First-principles data

At the PBEsol level, a (001) film of MnP (about 9 Å thick) (remark: doubtful: a missing or small moment may come from starting with too little spin, or none) shows a work function of 5.06 eV.
At the LDA level, a (10-10) slab of Pb2AlCo2 (space group P-3m1, no. 164) (3.5 Å thick layer) shows a work function of 4.58 eV.
According to revPBE, a (111) slab of In2Pt (space group Fm-3m, no. 225) (14.9 Å thick layer) has a work function of 3.93 eV.
According to r2SCAN, the (100) surface of TiSi (space group Cmmm) (5.4 Å film) has a work function of 3.95 eV.
According to PBE, a (001) slab of AlNi (space group Pmmn, no. 59) (10.2 Å thick layer) has a work function of 3.83 eV. Measurements on AlNi (Pm-3m) find a work function of 4.8 eV (single crystal, (110) face).
According to PBEsol, a (001)-oriented film of MgO (thickness ~10 Å, Ni replacing the outermost Mg atoms) has a work function of 4.60 eV.
At the RPBE level, a (010) slab of Mo2WSi6 (space group Immm, no. 71) (7.8 Å thick layer) shows a work function of 4.38 eV.
According to PBEsol, a 2D sheet of ordered TaMo0.5W0.5S4 has a work function of 5.91 eV.
According to PBEsol, a (11-20)-oriented film of TiS (roughly 11 angstroms thick) has a work function of 3.62 eV.
According to LDA, the (100) surface of MoGe2 (space group Pnma) (6.3 Å film) has a work function of 4.93 eV.
According to r2SCAN, a (11-20) slab of NiTiSi4 (space group R-3m, no. 166) (3.6 Å thick layer) has a work function of 4.35 eV.
According to PW91, the (11-20) surface of ZrV2CN2 (space group P3m1) (7.6 Å film) has a work function of 3.11 eV.
At the r2SCAN+rVV10 level, a (110) slab of B2 FeV (8.0 Å thick layer) (remark: doubtful) shows a work function of 4.52 eV.
According to PBE, a (10-10) slab of Nb2CO (space group R-3m, no. 166) (5.5 Å thick layer) has a work function of 4.54 eV.
According to LDA, a (100) slab of MnNaP (space group P4/nmm, no. 129) (7.5 Å thick layer) has a work function of 3.14 eV.
According to PBEsol, the (110) surface of Ti2MoAl (space group Fm-3m) (11.1 Å film) has a work function of 4.46 eV.
At the PBEsol level, In substituting for Mo in a sheet of MoS2 (1 in 12) shows a work function of 5.61 eV.
According to PBEsol, a (001) slab of MoW2Si6 (space group C222, no. 21) (19.9 Å thick layer) has a work function of 4.48 eV.
According to rev-vdW-DF2, a sheet of PbSnSe3 (space group R3m) (2 layers) (remark: doubtful) has a work function of 5.89 eV.
According to PBE, a (110) slab of RuMo (space group Pm-3m, no. 221) (6.6 Å thick layer) has a work function of 4.63 eV.
At the PBE level, a (11-20) film of CdZn (about 9 Å thick, with Ag for the outermost Cd) shows a work function of 3.89 eV.
According to PW91, a (110)-oriented film of NiRu (film thickness ~9 Å, {100}-oriented with respect to the parent cubic axes, Al in place of the outermost Ru) has a work function of 4.19 eV.
At the rSCAN level, a (100) slab of ZrSiTe (space group P4/nmm, no. 129) (7.4 Å thick layer) shows a work function of 4.56 eV.
According to PBE, a (11-20) slab of NiSi2 (space group P-3m1, no. 164) (7.1 Å thick layer) has a work function of 4.35 eV. As measured, NiSi2 (Fm-3m) has a work function of 5.03 eV.